Calculated properties

SnCdO2 [P4/nmm, tetragonal] was studied in rev-vdW-DF2, where its density of electronic states g(E) within roughly 0.2 eV on either side of the Fermi level equals 0.188 states/eV per atom.
Bi2La [Cmce, orthorhombic] (-2% (010) biaxial strain) was studied in GGA-PBEsol, where its lattice constant a equals 6.421 Å, its unit-cell edge length b equals 6.519 Å, its c lattice constant equals 17.69 Å, its density equals 9.988 g/cc, its mean nearest-neighbor separation equals 3.186 Å and its shortest center-to-vertex distance in the La coordination polyhedron equals 3.262 Å.
sodium metabismuthate (NaBiO3) [R3c, rhombohedral] (initial symmetry R3c) was studied in r²SCAN, where its heat of formation equals -1.23 eV per atom.
Within MACE-MPA-0 (machine-learned potential), MoTiS2Se2 [P3m1] (remark: doubtful: it includes the strain energy of another functional's geometry) is found to have a heat of formation of -0.87 eV per atom.
Au4In7Sb [Amm2] (at 2 GPa) was studied in GGA-PBEsol, where its calculated bandgap energy equals 0.00 eV.
Within PET-MAD-S 1.6 (machine-learned potential), HfWTi2Si4 [Pm] is found to have a wavenumber of the lowest-lying optical phonon at the Brillouin zone centre (negative if imaginary) of 119.3 1/cm.
Within Stillinger-Weber (force field), ordered Cd0.5Hg0.5S [P-4m2, tetragonal] (uniaxial strain ε = -2% along [110]) is found to have an average volume per atom of 24.8 Å³ per atom.
Nb2S5 [C2/m, monoclinic] was studied in GGA-PBE (remark: without LO-TO splitting), where its highest phonon wavenumber at q = 0 (without LO–TO splitting) equals 467 1/cm.
Within r²SCAN, Ba2TiSnO6 [P4/mmm] is found to have a calculated lowest direct bandgap of 2.479 eV.
Within PET-OMat-S (machine-learned potential), CoAg [P-6m2, hexagonal] is found to have a C44 of 32.19 GPa, an isotropic Poisson ratio (VRH) of 0.345, a longitudinal sound velocity vl (polycrystalline) of 4.378 km/s, a transverse wave speed cT in a polycrystalline solid of 2.131 km/s and an elastic Debye temperature θD of 291.9 K.
Within vdW-DF, fcc platinum is found to have a density of states at the Fermi level of 2.288 states/eV per atom, an average vF of 3.531 10⁵ m/s, a C11 of 233.0 GPa, a C12 of 192.0 GPa and a C44 of 52.38 GPa. In the lab, it shows a C11 of 346.7 GPa (single crystal, 300 K), a C12 of 250.7 GPa (single crystal, 300 K) and a C44 of 76.5 GPa (single crystal, 300 K).
ordered Ga0.8Al0.2Sb [I-4, tetragonal] was studied in MACE-MPA-0 (machine-learned potential), where its average volume per atom equals 29.8 Å³ per atom.
Within PBE+U, Cu3Mn4TmO12 [Im-3, cubic] is found to have an average volume per atom of 10.1 Å³ per atom.
Within GGA-PBEsol, PdNaPSe4 [I4/mcm, tetragonal] (-0.5% (100) biaxial strain) is found to have a c lattice constant of 12.93 Å, a density of 4.400 g/cc, a mean nearest-neighbor separation of 2.387 Å, a shortest center-to-vertex distance in the Pd coordination polyhedron of 2.440 Å, a longest Pd–neighbour distance in the first coordination sphere of 2.440 Å and a lattice strain Δd/d0 of the (100) planes of 0.481 %.
Within LDA, ordered MoS1.5Se0.5 [C2/m, monoclinic] (-0.8% (100) biaxial strain) is found to have a calculated bandgap energy of 0.68 eV. In experiments on MoS1.5Se0.5 (alloy, P63/mmc), the optical gap is 1.79 eV (1 layer, photoluminescence).
Within GGA-PBEsol, TiTaSiGe [Pmmm] (+1.5% biaxial strain in the (001) plane) is found to have a density of electronic states g(E) within roughly 0.2 eV on either side of the Fermi level of 0.487 states/eV per atom, an elastic strain energy of 4.229 meV atom⁻¹ and a mean in-plane stress (negative in compression) of 2.863 GPa.
Within PBE+D3, HgSr [Pm-3m, cubic] (remark: without LO-TO splitting) is found to have a highest phonon wavenumber at q = 0 (without LO–TO splitting) of 85 1/cm.
Within WC, a nanosheet of stannous sulfide (SnS) is found to have an E_vac − E_CBM of 3.22 eV.
Au3InO2 [Pmma, orthorhombic] was studied in MACE-MPA-0 (machine-learned potential) (remark: doubtful: it relaxed to a cell whose proportions differ from the given one's by over 8%), where its heat of formation equals -0.20 eV per atom.
A nanosheet of MoTiTe4 (uniaxial ε = +2% along the shortest lattice translation) was studied in GGA-PBEsol, where its density of electronic states g(E) within roughly 0.2 eV on either side of the Fermi level equals 0.728 states/eV per atom, its elastic strain energy equals 2.378 meV atom⁻¹ and its in-plane uniaxial stress (+ tensile, − compressive) equals 1.098 N/m.
AlTl3 [P-6m2, hexagonal] (1 GPa) was studied in PET-MAD-S 1.6 (machine-learned potential), where its average volume per atom equals 26.5 Å³ per atom.
Within rSCAN, a nanosheet of ordered W0.5Mo0.5Se2 (in the unit cell of WMoS4) is found to have a valence band maximum below the vacuum level of 5.29 eV.
Within GGA-PBE, Cu4AgAs3S4 [Pm, monoclinic] ((001) in-plane biaxial strain of +1.5%, no out-of-plane cell relaxation) is found to have a mean nearest-neighbor separation of 2.300 Å, a shortest center-to-vertex distance in the Ag coordination polyhedron of 2.460 Å and a longest Ag–neighbour distance in the first coordination sphere of 2.840 Å.
Within MACE-MPA-0 (machine-learned potential), LaLuAl2O6 [P4/mmm] is found to have a heat of formation of -3.37 eV per atom.